Calculated properties

- AgPd$_2$RhMg$_4$ (R$\bar{3}$m, no. 166), +1.5% equibiaxial strain in (11$\bar{2}$0): vdW-DF2 near-Fermi-level density of states (DOS, window half-width ≈ 0.2 eV) 0.413 states/eV per atom
- Pd$_6$CoFe (P4/mmm, no. 123): LDA near-Fermi-level density of states (DOS, window half-width ≈ 0.2 eV) 1.454 states/eV per atom, spin polarization near the Fermi level -60.54 %, maximum spin magnetic moment on a single atom 3.094 μ_B
- Fe2PtCu2Ni2 (C2/m): EAM (force field) mean atomic volume 11.6 A^3/atom
- Ni$_4$PtFe (Cmmm, no. 65), +1.5% equibiaxial strain in (100): SevenNet-0 (machine-learned potential) total energy per atom referenced to zero strain 2.426 meV atom⁻¹, mean in-plane stress σ$_∥$ (positive = tensile) 2.080 GPa
- C7H4Cl2O (P21): r2SCAN+D3(BJ) mean atomic volume 12.2 A^3/atom; vs lab value: volume = 12.56 Å³/atom (120 K, diffraction)
- ordered Ga$_{0.8}$Al$_{0.2}$P$_{0.4}$As$_{0.6}$ (Imm2, no. 44), (010) biaxial strain, ε$_∥$ = +2.4%, ε$_⊥$ = 0: PBEsol calculated lowest direct band-gap energy E$_{dir}$ 0.654 eV
- Nb$_4$Ta$_2$Ti (C2/m, no. 12): PET-OMat-S (machine-learned potential) mean atomic volume 18.1 A^3/atom
- Ga$_5$In$_2$As$_6$Sb (R3m, no. 160): HSE06 calculated lowest direct band-gap energy E$_{dir}$ 0.318 eV
- Al2B2N3As (Imm2): r2SCAN (remark: doubtful: it includes the strain energy of another functional's geometry) ΔE$_f$ -0.54 eV per atom
- AlMn$_3$Ta$_2$ (P4/mmm, no. 123), -3.6% equibiaxial strain in (110): HSE06 calculated energy gap 0.00 eV
- ordered Hg$_{0.5}$Cd$_{0.5}$S$_{0.5}$Te$_{0.5}$ (R3m, no. 160), +1% equibiaxial strain in (0001): HSE06 calculated energy gap 0.00 eV
- Rh$_3$V (Pm$\bar{3}$m, no. 221), +1.6% equibiaxial strain in (111): TPSS mean atomic volume 13.8 A^3/atom; vs lab value: unstrained Rh3V (Pm-3m): volume = 13.55 Å³/atom (diffraction)
- Nb2Rh3 (I4/mmm): PBEsol near-Fermi-level density of states (DOS, window half-width ≈ 0.2 eV) 0.822 states/eV per atom
- ordered Cs$_{0.5}$Rb$_{0.5}$Te$_{0.5}$Se$_{0.5}$ (P3m1, no. 156): RPA@r2SCAN ΔE$_f$ -1.11 eV per atom
- C$_6$H$_6$N$_2$OS$_2$ (P2$_1$, no. 4): r2SCAN+D3(BJ) (remark: doubtful) electron effective mass m* 8.19 m₀
- Al$_3$Co$_2$Fe$_7$ (Cm, no. 8): EAM (force field) B$_0$ 142 GPa
- La$_3$Se$_2$S (Immm, no. 71): MACE-MPA-0 (machine-learned potential) mean atomic volume 27.3 A^3/atom
- Y$_2$SeO$_6$ (I$\bar{4}$2m, no. 121), using the Y$_2$SO$_6$ cell parameters: r2SCAN electron effective mass m* 0.74 m₀
- KTlBr2 (R-3m): N12 Debye temperature derived from elastic moduli 126.4 K
- Mn4Co5 (I4/mmm), +1.2% uniaxial strain along [100]: PBEsol magnetic moment per atom 1.90 μB/atom
- Zn2Cd2SeTe3 (Amm2): MACE-MPA-0 (machine-learned potential) ΔE$_f$ -0.52 eV per atom
- 10H-carborundum (P3m1, no. 156): PBEsol electron effective mass m* 0.48 m₀; vs lab value: SiC (α, wurtzite, P63mc): electron mass = 0.6 m_e
- ordered Cs$_2$RbSb$_{0.5}$P$_{0.5}$ (P$\bar{6}$m2, no. 187): PBEsol B$_0$ 11 GPa
- TePCl (P3m1): MACE-MPA-0+D3(BJ) (machine-learned potential) softest optical mode frequency at q = 0 (negative if unstable) -33.54 cm-1